crystal, symmetry, case, method, remark, result, expt.
WMo3O6, P1, -, r2SCAN+U, -, crystallographic density Dx 7.83 g/cm3; ΔE vs. competing phases 115 meV atom⁻¹, -
Li2C6H2O4·2H2O, C2/m, -, r²SCAN, -, theoretical minimum direct band gap 1.77 eV, -
gold monosulfide, C2/m, -, r²SCAN, -, mean atomic volume 23 Å3/atom, -
Ti2TaVC4, I-4m2, -, r²SCAN, -, mean atomic volume 10 Å3/atom, -
V3RhN, Pm-3m, -, "r2SCAN, for the best-conducting or the mean polarisation", above a zero of ε1 at 0.88 eV that is too damped to count, lowest plasmon energy ħω_p (highest-conductivity or averaged polarization) 13.11 eV, -
BeSiP2, I-42d, "temperature: 300, mass of: Si, mass: 72.6", "Boltzmann equation in r2SCAN, with Si's mass set to 72.6", -, "orientation-averaged phonon thermal conductivity at room temperature from the Boltzmann transport equation using r²SCAN and a modified mass for one element 86.86 W m⁻¹ K⁻¹; largest principal value of the r2SCAN BTE lattice thermal conductivity tensor at room temperature with the mass of one element artificially altered 92.19 W m⁻¹ K⁻¹; lattice thermal conductivity along the least conductive direction at room temperature (BTE, r2SCAN, one element's atomic mass modified) 84.19 W m⁻¹ K⁻¹; lattice thermal conductivity anisotropy κ_max/κ_min at room temperature with one element's mass changed (BTE, r2SCAN) 1.10; isotopically pure average lattice thermal conductivity at room temperature (r2SCAN, BTE, one element's mass changed) 93.66 W m⁻¹ K⁻¹; average phonon linewidth-to-frequency ratio at room temperature from the r2SCAN Boltzmann transport equation with the mass of one element modified 0.22 %", -
Ni4SiB, Pm, -, r²SCAN, -, mean atomic volume 10 Å3/atom, -
Cu3In9Se14, P1, -, r²SCAN, -, G 16 GPa; Young modulus 40 GPa, -
RuSiSe, P2_1/c, -, r2SCAN+rVV10, -, crystallographic density Dx 7.06 g/cm3; crystal binding energy relative to isolated atoms 5.17 eV per atom, -
CoMn4N5, I4/m, -, r²SCAN, -, mean atomic volume 9 Å3/atom, -
NaBi2TaO6, Pa-3, -, r²SCAN, -, net magnetization 0.0 μ_B/atom, -
Cu12MgAl3S15Cl, R3m, -, "r2SCAN, for the best-conducting or the mean polarisation", -, lowest plasmon energy ħω_p (highest-conductivity or averaged polarization) 1.93 eV, -
YCrWO6, P312, -, "r2SCAN, with HSE06's ε∞", -, maximum zone-center phonon frequency with LO-TO splitting 805 cm⁻¹; static birefringence 0.2, -
WRe3Ir2Al4, P4mm, -, r²SCAN, -, crystallographic density Dx 14.56 g/cm3; crystal binding energy relative to isolated atoms 6.47 eV per atom; total density of states (TDOS) at EF 0.288 per eV per atom, -
CuTaO3, R-3, -, "r2SCAN+U with the gap of HSE06, with independent particles", -, "extinction coefficient k of the film at 248 nm 0.77; n (film, λ = 248 nm) 1.64", -
Ra2ZrTiO6, Fm-3m, -, HSE, -, net magnetization 0.0 μ_B/atom, -
BiMgVO5, P21/c, temperature: 300, Boltzmann equation in the hybrid HSE06, -, "HSE06-BTE ⟨κl⟩ at room temperature 2.39 W m⁻¹ K⁻¹; lattice thermal conductivity along the least conductive direction at room temperature (BTE, HSE06) 2.09 W m⁻¹ K⁻¹; max-to-min anisotropy ratio of the phonon thermal conductivity at room temperature from HSE06 BTE calculations 1.35; mean relative phonon linewidth at room temperature (HSE06) 3.4 %; proportion of κ_lat carried by interband phonon tunnelling at room temperature in HSE06 19 %", -
Bi2Sn2Te3, R-3m, -, rev-vdW-DF2, -, mean atomic volume 33 Å3/atom, -
Li6CuV2O6F3, P-1, -, r2SCAN+U, -, crystallographic density Dx 3.84 g/cm3; ΔE vs. competing phases 91 meV atom⁻¹, -
AgCuAl2S4, I-42m, -, "full matrix elements in PBEsol, on HSE06's bands", -, electron mobility μe (full matrix elements) 480 cm² V⁻¹ s⁻¹, -
zirconium silicon telluride, P4/nmm, -, r2SCAN+D4, -, mean atomic volume 23 Å3/atom, volume 21.58 Å³/atom (diffraction)
NbV2O7, Pa-3, "double counting: following, kelvin: 600", r2SCAN+DMFT at 600 K, -, "magnetic-ion character at the poorer band edge in DMFT, set to 0 if gapless or if a wide band determines the gap 0.00 %", -
BaSnSb2, I-42d, "temperature: 300, bands: hse06, doping: 20", "Boltzmann transport at a constant relaxation time (r2SCAN's bands fitted to HSE06's, with spin-orbit coupling)", -, "Seebeck coefficient at room temperature and an electron concentration of 10²⁰ cm⁻³ in the constant relaxation time approximation -83 μV K⁻¹; n-type conductivity mass at room temperature and a doping level of 10²⁰ cm⁻³ 0.41 m_0; Fermi surface complexity factor at room temperature for an electron concentration of 10²⁰ cm⁻³ 2.9; S (p-type, 10²⁰ cm⁻³, 300 K, constant τ) 35 μV K⁻¹; transport effective mass of holes for p = 10²⁰ cm⁻³ at room temperature 0.29 m_0; complexity factor (p-type, 10²⁰ carriers/cm³, 300 K) 0.8", -
(100)-oriented pyrite-type lead dioxide surface, -, -, r²SCAN, -, E_surf 1.1 J/m2, -
DyHfHg2, Fm-3m, -, r²SCAN, -, crystallographic density Dx 13.50 g/cm3; ΔE vs. competing phases 156 meV atom⁻¹; total density of states (TDOS) at EF 0.39 per eV per atom, -
CdZnSb2, Pca2_1, -, r2SCAN+rVV10, -, crystallographic density Dx 6.60 g/cm3; ΔE vs. competing phases 17 meV atom⁻¹; crystal binding energy relative to isolated atoms 2.19 eV per atom, -
Li2H, R-3m, spin-orbit: if heavy, r²SCAN, -, "ρ(300 K) for 8 nm × 8 nm wire (r2SCAN, SOC-corrected where applicable) 28.3 μΩ-cm", -
LiZn2Ge, F-43m, -, r²SCAN, -, formation energy from the elements 0.0 eV per atom, -
Bi2CoMnO6, P21/c, -, r2SCAN+U, -, maximum local moment m_max 2.76 Bohr magnetons; saturation magnetic polarisation Js 0.59 T; energy by which FM order is favored over the best competing order 17 meV per magnetic atom, -
Cu11CoIn4S16, P-4m2, -, r2SCAN+rVV10, the magnetic order is undecided, net magnetization 0.1 μ_B/atom, -
(11-22)-oriented rhodium monoboride surface, P-6m2, -, r²SCAN, -, workfunction 4.5 eV, -
tungsten sulfoselenide, P-6m2, -, DD-r2SCANH with spin-orbit coupling, -, theoretical band gap 1.1 eV, "WSeS (P3m1): optical gap 1.89 eV (film, 1 layer, 4 K, reflectance contrast and photoluminescence)"